Simulation summary

* MAX-phase Hf<sub>2</sub>GeC, (10-10) surface: DFT-r2SCAN electron work function 3.81 eV
* In<sub>2</sub>La<sub>5</sub> in C2/c, (010) surface: DFT-r2SCAN electron work function 2.98 eV
* zeta-Ta4C3 in R-3m, (10-14) surface: DFT-r2SCAN electron work function 3.55 eV
* Gd3Pd4Si4 in Immm, (114) surface: r²SCAN+rVV10 electron work function 4.01 eV
* A15 AuNb<sub>3</sub>, (111) surface: r²SCAN+rVV10 electron work function 4.04 eV
* SnAg<sub>3</sub>Te<sub>3</sub> in R-3, (0001) surface: DFT-r2SCAN electron work function 4.68 eV
* Al<sub>4</sub>PtOs<sub>3</sub> in P4/mmm, (103) surface: DFT-r2SCAN electron work function 4.82 eV
* EuMoO4 in I41/a, (001) surface: r²SCAN+U electron work function 4.13 eV
* Sn<sub>4</sub>Y<sub>5</sub> in Cmce, (010) surface: DFT-r2SCAN electron work function 3.15 eV
* CaLa8Sc7O24 in P-1, (021) surface: DFT-r2SCAN electron work function 5.84 eV
* AlZr<sub>3</sub>C in Cmcm, (011) surface: DFT-r2SCAN electron work function 3.58 eV
* ScC in Pnma, (001) surface: DFT-PBEsol electron work function 3.31 eV
* Ni<sub>3</sub>Hf<sub>2</sub>Si<sub>4</sub> in Cmce, (101) surface, spin polarisation off: DFT-r2SCAN electron work function 4.45 eV
* GaCu<sub>2</sub>Te<sub>3</sub> in Cc, (010) surface: r²SCAN+rVV10 electron work function 5.30 eV
* SnRh<sub>6</sub>Mo in P4/mmm, (111) surface: DFT-r2SCAN electron work function 4.46 eV
* TaHSe in P-3m1, (0001) surface: r²SCAN+rVV10 electron work function 4.99 eV
* ordered Hf<sub>0.5</sub>Zr<sub>2.5</sub>Si<sub>2</sub> in P4/m, (121) surface: DFT-r2SCAN electron work function 3.72 eV
* L21 SnPd<sub>2</sub>Tb, (210) surface: DFT-r2SCAN electron work function 3.63 eV
* HfGe in Immm, (011) surface: DFT-r2SCAN electron work function 3.72 eV
* PdNa<sub>6</sub>Si<sub>2</sub> in R-3m, (11-26) surface: DFT-r2SCAN electron work function 2.30 eV
* Al<sub>3</sub>Co<sub>4</sub>Fe in P4/mmm, (103) surface: DFT-r2SCAN electron work function 4.52 eV
* Pd<sub>13</sub>S<sub>2</sub> in P-1, (001) surface: RPBE electron work function 4.75 eV
* Rh<sub>2</sub>MgSb in Fm-3m, (110) surface: r²SCAN+rVV10 electron work function 4.30 eV
* Al<sub>2</sub>Pt<sub>2</sub>La in I4/mmm, (112) surface: DFT-r2SCAN electron work function 3.85 eV
* LiSc4Pt3 in I4/mmm, (101) surface: DFT-r2SCAN electron work function 3.02 eV
* Fe3Ga3Si2 in P-1, (10-1) surface: DFT-r2SCAN electron work function 4.37 eV
* Zr<sub>9</sub>C<sub>4</sub>O<sub>2</sub> in P-3c1, (10-12) surface: DFT-r2SCAN electron work function 3.02 eV
* In<sub>3</sub>Te<sub>2</sub> in R-3m, (0001) surface: RPBE electron work function 3.97 eV
* Sn<sub>3</sub>KTe<sub>4</sub> in Cmmm, (201) surface: r²SCAN+rVV10 electron work function 4.08 eV
* WInO<sub>4</sub> in Cmmm, (010) surface: DFT-r2SCAN electron work function 4.48 eV
* 1T-NiTe<sub>2</sub> in P-3m1, (0001) surface, spin polarisation off: vdW-DF-cx electron work function 4.73 eV; vs lab value: work function = 4.5 eV (single crystal, (0001) face, 300 K, low-energy cutoff in two-photon photoemission)
* Ti3NbAl2 in P-3m1, (11-20) surface: DFT-r2SCAN electron work function 4.38 eV